DFT results

compound; symmetry; system; method; remark; result; lab value
Mo3S4SeTe; Cm; Se_S⁰ defect (site 2 of 4), 27-site supercell, all Δμ = 0 relative to the elemental phases; optB88-vdW; doubtful: it includes the strain energy of another functional's geometry; defect formation energy 0.8 eV; -
As3GaIn4P2; Imm2; (1 0 0)-oriented surface, slab thickness = 8.5 Å; PBE+D3; -; calculated smallest direct gap 0.899 eV; -
HfN6Ti5; C2/m; (1 0 0)-oriented surface, slab thickness = 12.9 Å; DFT-PBE; -; "mean distance to the nearest neighbour 2.093 Å; distance between the film's outermost nuclei 10.90 Å; shortest distance between two atoms 2.026 Å"; -
O4ScTa; I-4m2; (1 0 0)-oriented surface, slab thickness = 7.8 Å; DFT-PBEsol; -; electron affinity 3.7 eV; -
ordered Sn0.5Si0.5O2; Cmmm; (0 1 0)-oriented surface, slab thickness = 12.7 Å; PBE0@PBE; -; electron affinity 4.7 eV; -
Cu2InO16ScW4; C2; -; DFT-PBE; -; volume 12 Å³/atom; -
α-Cr; -; (0 0 1)-oriented surface, slab thickness = 12.7 Å; MACE-MPA-0 (machine-learned potential); -; surface energy 3.5 J/m2; Cr (Im-3m): mean surface energy = 2.3 J/m² (solid at melting point)
FeMoGe2; P21; (001) surface, 9.8 Å film; DFT-PBE; -; "density of states within about 0.2 eV of the Fermi level 0.783 states/eV per atom; spin polarisation near the Fermi level -22.86 %; largest spin moment on one atom 2.201 μB"; -
Al2As7Ga3In2; P1; -; DFT-PBEsol; -; "calculated widest gap near the Fermi level 0.447 eV; calculated gap between filled and empty levels 0.447 eV"; -
α-quartz O2Si; -; -; DFT-PBE; -; volume 13 Å³/atom; volume = 12.56 Å³/atom (diffraction)
C2Ge8SiSn; Cm; -; DFT-r2SCAN; -; calculated band gap 0.0 eV; -
Co2Pt3Rh; P4/mmm; (1 0 1)-oriented surface, slab thickness = 7.9 Å; DFT-PBE; -; surface energy 2.0 J/m2; -
Ca2O8SeW; I-4; -; PET-OMAD-S (machine-learned potential); -; "transverse speed of sound in a polycrystal 2.665 km/s; elastic Debye temperature 381.9 K"; -
AlAs4Ga2In3P2; C222; -; MACE-MPA-0 (machine-learned potential); -; energy of formation -0.3 eV/atom; -
AlInO6ScY; R3; Si_Al defect, 1 out of 4; DFT-PBEsol; -; substitution energy 2.2 eV; -
CSTiZr; R3m; (11-20)-oriented surface, slab thickness = 6.7 Å; vdW-DF-cx; -; work function 3.2 eV; -
AgAs2PtSr2; P-6m2; (11-20)-oriented surface, slab thickness = 4.3 Å; PET-OMat-S (machine-learned potential); -; surface energy 0.7 J/m2; -
B4Cr; Immm; -; DFT-PBE; -; density of states within about 0.2 eV of the Fermi level 0.100 states/eV per atom; -
AlB5Sb6; P3m1; Ge_B defect (site 3 of 5), 1 out of 20; DFT-PBEsol; -; "lattice constant a 3.786 Å; lattice constant c 19.12 Å; mean distance from the doped site to its 4 nearest neighbours 2.553 Å; change in volume per atom 2.157 %"; -
Cu2NI; I-4m2; neutral Cu vacancy, 36-atom cell, from the pure elements; PBE+D3(BJ); doubtful: it includes the strain energy of another functional's geometry; defect formation energy 1.1 eV; -
Bi2Sb2Se3Te3; Pm; sheet, 2 layers; HSEsol; -; calculated smallest direct gap 0.789 eV; -
CsCNO; Pnma; (100) surface, 7.8 Å film; DFT-PBEsol; -; calculated band gap 4.4 eV; -
ordered HgTe0.75Se0.25; P-43m; -; Stillinger-Weber (force field); -; "shear modulus (Hill average) 15.23 GPa; Young's modulus (Hill average) 41.01 GPa; highest zone-centre vibration of the computed cell 198.0 cm⁻¹; energy of mixing from HgSe and HgTe in the F-43m structure 5.745 meV/atom; Poisson's ratio (Hill average) 0.346; longitudinal speed of sound in a polycrystal 2.820 km/s"; -
ordered InAs0.5P0.5; P3m1; Fe_In defect (next to 1 As and 3 P), 1 out of 18; DFT-r2SCAN; -; "lattice constant a 4.217 Å; lattice constant c 6.933 Å; mean distance from the doped site to its 4 nearest neighbours 2.411 Å; change in volume per atom -1.415 %"; -
AlN3Sc2; P-3m1; (10-10)-oriented surface, slab thickness = 10.8 Å; DFT-PBE; -; electron affinity 3.0 eV; -
CdI2-type Se2Sn; -; -; r2SCAN+D3(BJ); -; volume 26 Å³/atom; volume = 25.73 Å³/atom (diffraction)
ordered In0.25Ga0.75Se; P3m1; Zn_In defect, 1 out of 4; PBE+D3(BJ); -; "lattice constant a 3.837 Å; lattice constant c 15.81 Å; mean distance from the doped site to its 4 nearest neighbours 2.448 Å; change in volume per atom -1.983 %"; -
AsO5V; Pmn2_1; Mo_As defect, 1 out of 4; PBE+D3(BJ); -; substitution energy -4.0 eV; -
S4V3; P6_3/m; (0001)-oriented surface, slab thickness = 8.0 Å; DFT-r2SCAN; -; surface energy 1.0 J/m2; -
bcc Ni; -; -; PET-OMat-S (machine-learned potential); -; volume 11 Å³/atom; Ni (Fm-3m): volume = 10.94 Å³/atom (293 K, diffraction)
Cu2Sb2Sr; P4/nmm; (1 0 0)-oriented surface, slab thickness = 4.5 Å; DFT-r2SCAN; -; "mean distance to the nearest neighbour 2.674 Å; distance between the film's outermost nuclei 3.025 Å; shortest distance between two atoms 2.550 Å"; -
CGe2Si3; I-4m2; (1 0 0)-oriented surface, slab thickness = 7.2 Å; DFT (LDA); -; density of states within about 0.2 eV of the Fermi level 0.244 states/eV per atom; -